Crystal & Symmetry & Theory & Result & expt. \\
\hline
C$_{11}$H$_{17}$NO & C2 & r2SCAN+rVV10 & calculated direct band gap 4.01 eV & - \\
ordered Hf$_{0.5}$Ti$_{0.5}$O$_2$ & P1 & HSE06 & calculated direct band gap 4.63 eV; bandgap calculated with spin–orbit coupling (SOC) 4.63 eV; calculated smallest direct gap including spin–orbit coupling (SOC) 4.63 eV & Hf0.5Ti0.5O2 (orthorhombic, Pbcn): optical gap 3.42 eV (film, annealed, indirect allowed transition, XPS Hf:Ti 0.38:0.62, optical absorption) \\
C$_3$H$_{15}$Mo$_3$N$_3$S$_4$ & P-1 & HSE06 & calculated direct band gap 1.14 eV; bandgap calculated with spin–orbit coupling (SOC) 1.13 eV & - \\
InVF6 & R-3 & HSE06 & calculated direct band gap 3.77 eV & - \\
ZrSnS$_4$ & Pmn2$_1$ & HSE06 & calculated direct band gap 1.40 eV; bandgap calculated with spin–orbit coupling (SOC) 0.91 eV; calculated smallest direct gap including spin–orbit coupling (SOC) 1.39 eV & - \\
zinc pyroarsenate & C2/c & HSE06 & calculated direct band gap 4.17 eV; bandgap calculated with spin–orbit coupling (SOC) 4.17 eV & - \\
AcAg$_2$O$_4$ & C2/c & HSE06 & calculated direct band gap 1.68 eV; bandgap calculated with spin–orbit coupling (SOC) 1.49 eV & - \\
La[B(OH)$_4$](SO$_4$)·H$_2$O & P-1 & r2SCAN+rVV10 & calculated direct band gap 5.77 eV & - \\
ZnMoO4·H2O & C2/c & r2SCAN & calculated direct band gap 3.71 eV & - \\
digallium pentatelluride & I4/m & GW (G₀W₀@r2SCAN) & calculated direct band gap 1.66 eV; Z(VBM) 0.76; renormalisation factor Z at the conduction-band minimum 0.78; bandgap calculated with spin–orbit coupling (SOC) 1.58 eV; calculated smallest direct gap including spin–orbit coupling (SOC) 1.61 eV & Ga2Te5 (I4/m): smallest direct gap 1.36 eV (film, optical absorption corrected for scattering) \\
C$_9$H$_9$ClCuN$_5$ & P-1 & HSE06 & calculated direct band gap 3.81 eV; bandgap calculated with spin–orbit coupling (SOC) 3.78 eV & - \\
C$_{30}$H$_{10}$Eu$_4$O$_{26}$ & P-1 & r2SCAN+rVV10 & calculated direct band gap 0.21 eV & - \\